Computed values

r2SCAN meta-GGA predicts that an ultrathin sheet of Sc₂SnTe₄ has a computed energy band gap of 0.57 eV.
HSE06 hybrid DFT gives ε-iron monosilicide (pressurized to 4 GPa) (remark: doubtful: the step to a band edge, which was taken from another method's bands, may not hold here) a computed energy band gap of 1.40 eV. When FeSi (B20 (ε), P213) at ambient pressure is measured, the band gap is 0.05 eV.
optB88-vdW gives ZnCdSe₂ [P3m1] a computed energy band gap of 0.65 eV. When ZnCdSe2 (alloy, F-43m) is measured, the band gap is 2.1 eV (experimental value quoted from Adachi's 2009 compilation).
HSEsol predicts that ZrHfS₂Se₂ [P3̄m1] (biaxially strained by +2% in the (0001) plane) has a computed energy band gap of 0.96 eV.